According to PET-OMAD-S (machine-learned potential), HfPd4Sn3 (#166) has an elastic constant C44 of 13.43 GPa, a Poisson's ratio (Hill average) of 0.407, a longitudinal speed of sound in a polycrystal of 3.414 km/s, a transverse speed of sound in a polycrystal of 1.353 km/s and an elastic Debye temperature of 174.3 K.

At the HSE06 hybrid DFT level, CsAlSe2O8 (P-3m1) (at 8 GPa) shows a calculated band gap of 5.44 eV.

At the PET-OMat-S (machine-learned potential) level, SrAg2Sn3 (#191) (lattice fixed to that of SrAg2Al3) shows a shear modulus (Hill average) of 40.22 GPa, a Young's modulus (Hill average) of 110.6 GPa, an elastic constant C11 of 196.6 GPa, an elastic constant C12 of 107.8 GPa, an elastic constant C13 of 120.1 GPa and an elastic constant C33 of 254.4 GPa.

At the MACE-MPA-0 (machine-learned potential) level, WCo3CuAl3 (P4mm) shows a lowest optical phonon at the zone centre (negative if imaginary) of 78.78 cm⁻¹.

According to DFT (PBEsol), HgZn4SSe4 (#119) (remark: without LO-TO splitting) has a top optical phonon of 290 cm⁻¹.

At the SevenNet-l3i5 (machine-learned potential) level, NbNi3 (#194) shows a lowest optical phonon at the zone centre (negative if imaginary) of 78.64 cm⁻¹.

According to DFT (PBEsol), Hf2Rh2Zn (P4/mbm) has a volume of 17.1 Å³ per atom.

At the rev-vdW-DF2 level, MnSe5F (#1) shows an energy of formation of -0.36 eV per atom.

According to r²SCAN+D3(BJ), In4Te2SeS (#160) (+0.75% isotropic strain within the (0001) plane) has a volume of 32.0 Å³ per atom.

According to HSE06 hybrid DFT, Sc3Pd2Zn3Ga (#174) has a calculated band gap of 0.00 eV.

According to r2SCAN meta-GGA, Nb5Cu3 (#123) has a volume of 15.6 Å³ per atom.

At the r2SCAN meta-GGA level, FeIr2Al4 (I4/mmm) shows a density of 9.095 g/cm³, a mean distance to the nearest neighbour of 2.533 Å, a lattice constant a of 5.842 Å, a lattice constant c of 5.865 Å and a mean distance from the Ir site to its 8 nearest neighbours of 2.533 Å.

At the SevenNet-l3i5 (machine-learned potential) level, TiVGe4 (#22) (+1.6% isotropic strain within the (001) plane) shows a volume of 15.9 Å³ per atom.

At the r²SCAN+D3(BJ) level, Al3BN2Sb2 (Pm) (on the lattice of Ga3BN2Sb2) shows a density of states within about 0.2 eV of the Fermi level of 0.229 states/eV per atom.

At the DFT (PBEsol) level, Fe3Si (#225) (-4.5% uniaxial deformation along [111]) shows a density of states within about 0.2 eV of the Fermi level of 0.980 states/eV per atom, a mean Fermi velocity of 1.771 10⁵ m/s, a spin polarisation near the Fermi level of 29.03 %, a largest spin moment on one atom of 2.415 μB and a uniaxial stress, positive in tension of -22.37 GPa. As measured, unstrained Fe3Si (DO3 ordered, Fm-3m) has an ordered moment of 1.35 μB (for Fe, polarized neutron diffraction).

At the PBEsol+DMFT level, NbWZr2S8 (#156) (under 1.5 GPa pressure) shows a largest lasting moment of a d shell in the paramagnet of 0.269 μB, a largest instantaneous moment of a d shell of 1.694 μB and a mass enhancement of the quasiparticles of 1.167.

According to r2SCAN meta-GGA, CuAuSn8 (C222) has a longest distance from Au to its first shell of neighbours of 2.895 Å.

According to DFT-LDA, CaIr2In2 (#11) (remark: doubtful: it includes the strain energy of another functional's geometry) has an energy relative to the Fmmm structure of 40.48 meV/atom.

According to HSE06 hybrid DFT, Ti2Ag3 (#63) has a volume of 17.2 Å³ per atom.

According to r2SCAN meta-GGA, Ca4SSe3 (#166) has a bulk modulus of 54 GPa.

At the HSE06 hybrid DFT level, Sn3Si5C6Ge2 (P3m1) (remark: doubtful: it includes the strain energy of another functional's geometry) shows an energy of formation of 0.39 eV per atom.

At the RPA@r²SCAN level, TiV4 (#69) (remark: doubtful: it includes the strain energy of another functional's geometry) shows an energy of formation of 0.08 eV per atom.

At the HSE06 hybrid DFT level, Sc3UCo6Ge2 (#156) (+1% isotropic strain within the (0001) plane) shows a density of states within about 0.4 eV of the Fermi level of 0.524 states/eV per atom, an energy relative to the unstrained cell of 2.135 meV/atom and a mean in-plane stress, positive in tension of 2.241 GPa.

According to r2SCAN meta-GGA, Cu2AgAsSeS3 (Cm) (remark: doubtful: the gap is so narrow that the bands may be inverted) has a mean electron mass of 0.08 electron masses.

According to SevenNet-0 (machine-learned potential), MnPtCu2 (#123) (under 5 GPa pressure) has a volume of 12.8 Å³ per atom.

At the r²SCAN+D4 level, C16H15 (#2) (remark: doubtful: the cell isn't fully relaxed) shows a volume of 8.7 Å³ per atom.

At the r²SCAN+D3(BJ) level, P2S2Se (#166) shows an energy of formation of 0.09 eV per atom.

According to SevenNet-0 (machine-learned potential), NbPt2Co (#123) has an elastic constant C44 of 91.91 GPa, a Poisson's ratio (Hill average) of 0.374, a longitudinal speed of sound in a polycrystal of 4.797 km/s, a transverse speed of sound in a polycrystal of 2.150 km/s and an elastic Debye temperature of 292.6 K.

At the HSE06+BSE level, BeZnSe2 (Pmc21) shows a refractive index at 589 nm with excitons of 2.720.

At the r2SCAN meta-GGA level, Sc2Ni3 (#64) shows an elastic Debye temperature of 336.5 K.

At the DFT (PBEsol) level, CoCu3Sn4 (P-3m1) shows an energy of formation of -0.07 eV per atom.

At the MS-B86bl level, Y5Ge2O12 (C2/m) (-3.6% uniaxial strain along [100]) shows a density of states within about 0.4 eV of the Fermi level of 0.682 states/eV per atom.